| formula | symmetry | case | observed | theory | remark | result |
|---|---|---|---|---|---|---|
| Ba$_{2}$CoAgC | P4/mmm | - | - | mBEEF | - | volume 25.2 Å³/atom |
| Rb$_{2}$BaThTe$_{4}$ | P2/m | - | - | PET-OMat-S+D3(BJ) (machine-learned potential) | - | bulk modulus 24 GPa |
| LaTeCl | P4/nmm | - | - | HSE06 | - | volume 28.4 Å³/atom |
| HfSn$_{2}$Se$_{5}$Te | Cm | - | - | rVV10 | - | volume 28.1 Å³/atom |
| ordered Hf$_{0.5}$Ti$_{0.5}$Se$_{3}$ | Pm | cell parameters taken from HfTiS$_{6}$ | - | LDA | - | density of states within about 0.2 eV of the Fermi level 0.188 states/eV per atom |
| Tl$_{2}$PdCl$_{3}$Br | Amm2 | uniaxially strained by +1.6% along [001], zero transverse strain | - | HSE06 | - | calculated smallest direct gap 2.676 eV |
| Al$_{6}$P$_{5}$As | P3m1 | - | - | PBEsol | - | lowest optical phonon at the zone centre (negative if imaginary) 54.89 cm⁻¹; mean lattice thermal conductivity at 300 K 44.55 W/(m K); lattice thermal conductivity across the c axis at 300 K 53.69 W/(m K); mean lattice thermal conductivity at 300 K with a single isotope of each element 44.55 W/(m K); mean electronic relative permittivity 8.510; long-wavelength refractive index (mean over directions) 2.917 |
| ordered CdSnP$_{1.5}$Sb$_{0.5}$ | C2 | +4.5% biaxial (010) strain at constant perpendicular cell length | - | PET-OMat-S (machine-learned potential) | - | energy relative to the unstrained cell 34.82 meV/atom; mean in-plane stress, positive in tension 3.926 GPa |
| FeTaF$_{6}$ | Fm$\bar{3}$m | - | - | PET-OMat-S (machine-learned potential) | - | longitudinal speed of sound in a polycrystal 4.967 km/s; transverse speed of sound in a polycrystal 2.295 km/s; elastic Debye temperature 299.9 K |
| Na3TaS4 | P-43m | - | - | PET-MAD-S 1.6 (machine-learned potential) | - | bulk modulus 10 GPa |
| TaPtCu$_{4}$ | F$\bar{4}$3m | - | - | TM | - | calculated band gap 0.00 eV |
| CdO | Fm-3m | - | volume = 12.95 Å³/atom (diffraction) | LDA | - | volume 12.6 Å³/atom |
| WRh$_{2}$Cu | I4/mmm | - | - | PBEsol | - | lowest optical phonon at the zone centre (negative if imaginary) 139.8 cm⁻¹; resistivity from phonons at 300 K (in the basal plane) 11.05 μΩ cm; resistivity from phonons at 300 K (along c) 7.046 μΩ cm; electron-phonon coupling constant λ 0.234; electrons' mean free path at 300 K 11.51 nm |
| AlTe | I4/mcm | - | - | LDA | - | volume 26.4 Å³/atom |
| NaTlFe$_{2}$Se$_{4}$ | C2 | - | - | PBE0 | doubtful | calculated band gap 2.27 eV |
| CdRuPdIn | F$\bar{4}$3m | - | - | PBEsol | - | lowest optical phonon at the zone centre (negative if imaginary) 145.3 cm⁻¹ |
| Sr$_{2}$PdPtAg$_{2}$Ge$_{4}$ | C222 | - | - | r2SCAN+rVV10 | doubtful: it includes the strain energy of another functional's geometry | energy of mixing from SrPdAgGe2 and SrPtAgGe2 in the I-4m2 structure -1.914 meV/atom |
| CuAgHgSnS$_{4}$ | I$\bar{4}$ | - | - | r2SCAN+D3(BJ)-ATM | - | formation energy -0.40 eV/atom |
| Ba3Be3AsP2H3 | R3 | - | - | PBEsol | - | longitudinal speed of sound in a polycrystal 5.149 km/s; transverse speed of sound in a polycrystal 3.163 km/s; elastic Debye temperature 404.1 K |
| Mn$_{2}$CoAl | F$\bar{4}$3m | +4.5% [110]/[001] shear strain | unstrained Mn2CoAl (inverse Heusler, F-43m): saturation moment per atom = 0.5 μB | HSE06 | doubtful: the run may have ended in a false, metastable or unconverged electronic or spin state | magnetic moment 2.12 μB/atom |
| LaZr$_{5}$Al$_{4}$ | P4/mmm | - | - | PET-OMat-S (machine-learned potential) | - | elastic constant C44 50.02 GPa; Poisson's ratio (Hill average) 0.297; longitudinal speed of sound in a polycrystal 4.878 km/s; transverse speed of sound in a polycrystal 2.622 km/s; elastic Debye temperature 315.4 K |
| Pb$_{4}$Sb$_{2}$O | I4/mmm | - | - | PBEsol | - | lowest optical phonon at the zone centre (negative if imaginary) -114.6 cm⁻¹ |
| MgPt | P4/mmm | - | - | HSE06 | - | lowest optical phonon at the zone centre (negative if imaginary) 240.7 cm⁻¹ |
| CaAgO2 | P4/mmm | on the lattice of SrAgO2 | - | r2SCAN | - | density of states within about 0.2 eV of the Fermi level 0.154 states/eV per atom; mean Fermi velocity 8.305 10⁵ m/s |
| In2Al4N3As3 | P3m1 | - | - | r2SCAN | - | formation energy -0.48 eV/atom |
| ordered Al$_{0.5}$Ga$_{0.5}$Sb | P$\bar{4}$m2 | - | - | PBEsol | - | mean lattice thermal conductivity at 300 K 35.91 W/(m K); lattice thermal conductivity across the c axis at 300 K 36.23 W/(m K); lattice thermal conductivity along the c axis at 300 K 35.28 W/(m K); mean lattice thermal conductivity at 300 K with a single isotope of each element 36.70 W/(m K) |
| ordered Ga$_{0.25}$Al$_{0.75}$N | Amm2 | - | - | r2SCAN | without LO-TO splitting | highest zone-center phonon 738 cm-1 |
| calcite-type GaBO$_{3}$ | R$\bar{3}$c | - | volume = 8.53 Å³/atom (100 K, diffraction) | LDA | - | volume 8.5 Å³/atom |
| LiSrSb | P4/nmm | - | - | r2SCAN+D3(BJ) | doubtful: it includes the strain energy of another functional's geometry | formation energy -1.14 eV/atom |
| Zn2HgSe2Te | Cm | +0.75% shear strain between [100] and [010] | - | LDA | - | calculated band gap 0.00 eV |
| SrSc$_{2}$S$_{4}$ | I422 | - | SrSc2S4 (Pnma): volume = 21.44 Å³/atom (diffraction) | PET-MAD-S 1.6+D3(BJ) (machine-learned potential) | - | volume 25.3 Å³/atom |
| MgSc$_{2}$ZrN$_{4}$ | I$\bar{4}$2m | - | - | r2SCAN | - | volume 14.4 Å³/atom |